DFT results

formula & symmetry & system & functional & remark & result & measured \\
\hline
MoCu2Al & F-43m & - & DFT-r2SCAN & doubtful & average volume per atom 13.5 A^3/atom & - \\
RuWMo2 & Fm-3m & on the lattice of TaWMo2 & DFT (LDA) & - & electronic DOS in a window of about ±0.2 eV centered on the Fermi energy 1.357 states/eV per atom; ⟨v$_F$⟩ 3.689 10⁵ m/s & - \\
Al1 Ru2 Ta3 & P4/mmm, no. 123 & - & DFT-PBEsol & - & frequency of the lowest Γ-point optical mode (negative values denote imaginary frequencies) 72.70 cm⁻¹; phonon-limited basal-plane resistivity at room temperature 35.52 micro-ohm cm; ρ$_{ph}$(300 K) along c 127.9 micro-ohm cm; electron-phonon coupling strength λ 0.711; electron mean free path at room temperature 4.195 nm & - \\
graphite (C) & P63/mmc & +0.5% biaxial strain in the (0001) plane & DFT (LDA) & - & total energy per atom referenced to zero strain 1.731 meV/atom; avg. in-plane stress (+ = tension) 6.317 GPa & - \\
GeSi3 & P3m1 & +0.8% biaxial strain in the (0001) plane & Tersoff (force field) & - & average volume per atom 20.9 A^3/atom & - \\
boron nitride & Fmm2, no. 42 & biaxial ε$_∥$ = -1%, (010) plane & GFN1-xTB (tight binding) & - & calculated lowest direct bandgap 3.931 eV & BN (hexagonal (h-BN), P63/mmc): smallest direct gap = 6.4 eV (film, 300 K, photocurrent spectroscopy) \\
Al1 As2 Ga1 & P3m1, no. 156 & under an applied pressure of 4 GPa & GW (G0W0 from PBE) & - & calculated band gap 1.72 eV & - \\
cobalt monosilicide & P2$_1$3, no. 198 & constrained to the OsSi lattice & DFT-PBEsol & - & calculated band gap 0.00 eV & - \\